Computed values

When Ba2ZnO2BrCl [Cm] is calculated with HISS+SOC, the bulk modulus B is 39 GPa. When K$_{2}$SnBr$_{4}$ [C2/m] is calculated with optPBE-vdW (remark: doubtful: it relaxed to a cell whose proportions differ from the given one's by over 8%), the bulk modulus B is 16 GPa. When Zr$_{3}$MoW$_{2}$Si$_{3}$ [Amm2] is calculated with PET-OMat-S (machine-learned potential), the bulk modulus B is 178 GPa. We ran hybrid DFT (HSE06) on TiNb2B6 [R-3m] and found that its bulk modulus B is 299 GPa. We ran PET-OMAD-S (machine-learned potential) on Cd$_{2}$In$_{3}$GaO$_{8}$ [R-3m] and found that its bulk modulus B is 142 GPa. When TlAlPAs [P3m1] is calculated with MACE-MPA-0 (machine-learned potential), the bulk modulus B is 62 GPa. When NiCu$_{2}$In$_{4}$ [R-3m] is calculated with DFT (PBEsol), the bulk modulus B is 83 GPa. When Hf$_{2}$Pt$_{2}$GaSb [I-42d] is calculated with PET-OMAD-S (machine-learned potential), the bulk modulus B is 147 GPa. When HfZr$_{2}$S$_{6}$ [C2/m] is calculated with PET-OMat-S+D3(BJ) (machine-learned potential), the bulk modulus B is 59 GPa. We ran PET-MAD-S 1.6 (machine-learned potential) on Li$_{2}$SrCaAs$_{2}$ [P-3m1] and found that its bulk modulus B is 44 GPa. When MgNiAgIn [F-43m] is calculated with hybrid DFT (HSE06), the bulk modulus B is 94 GPa. We ran DFT (PBEsol) on LiNbO3-type MgTiO$_{3}$ and found that its bulk modulus B is 171 GPa. When MgTiO3 (R-3) is measured, the bulk modulus is 161 GPa (single crystal, high-pressure single-crystal X-ray diffraction). When BaSrScSbO$_{6}$ [F-43m] is calculated with DFT (PBEsol), the bulk modulus B is 153 GPa. When GaAlNP [P-4m2] is calculated with DFT (PBEsol), the bulk modulus B is 122 GPa. We ran MACE-MPA-0 (machine-learned potential) on WPdNi$_{2}$ [I-4m2] and found that its bulk modulus B is 240 GPa. We ran DFT (PBEsol) on TiGe$_{3}$Te$_{8}$ [P2] and found that its bulk modulus B is 42 GPa. When PdPtSn$_{4}$ [P4/mmm] is calculated with MACE-MPA-0 (machine-learned potential), the bulk modulus B is 78 GPa. We ran DFT (PBEsol) on CaPbC$_{4}$N$_{4}$S$_{4}$ [C2] and found that its bulk modulus B is 30 GPa. We ran DFT (PBEsol) on BaAg$_{2}$Sn$_{3}$ [P6/mmm] and found that its bulk modulus B is 55 GPa. When Sc2CSb [P63/mmc] is calculated with MACE-MPA-0 (machine-learned potential), the bulk modulus B is 90 GPa. We ran PET-MAD-S 1.6 (machine-learned potential) on K3Ag3AsP [R3m] and found that its bulk modulus B is 26 GPa. When MoCo$_{2}$Au$_{2}$ [P-3m1] is calculated with EAM (force field), the bulk modulus B is 153 GPa. We ran SevenNet-0 (machine-learned potential) on Cr$_{3}$ReFe$_{2}$Al$_{2}$ [Fmmm] and found that its bulk modulus B is 169 GPa. When CdHgSe$_{2}$ [I-42d] is calculated with DFT (r2SCAN), the bulk modulus B is 51 GPa. We ran DFT (PBEsol) on Ca$_{2}$Pd$_{2}$Ru$_{2}$SiGe$_{3}$ [C2] and found that its bulk modulus B is 117 GPa. When K2Ca2PAs [P4mm] is calculated with MACE-MPA-0+D3(BJ) (machine-learned potential), the bulk modulus B is 29 GPa. We ran DFT (PBEsol) on Pd$_{5}$In [R32] and found that its bulk modulus B is 183 GPa. When Ti$_{3}$VCN$_{3}$ [Pmm2] is calculated with SevenNet-l3i5 (machine-learned potential), the bulk modulus B is 276 GPa. When Cd2Mg4S3Se3 [P3m1] is calculated with DFT (PBEsol), the bulk modulus B is 53 GPa. We ran SevenNet-l3i5 (machine-learned potential) on AlGaSb$_{2}$O$_{8}$ [P2] and found that its bulk modulus B is 179 GPa. When CuAu-ordered AlGaN$_{2}$ is calculated with DFT (r2SCAN), the bulk modulus B is 202 GPa. We ran PET-OMat-S (machine-learned potential) on Zr$_{2}$FeHg [P4/mmm] and found that its bulk modulus B is 101 GPa.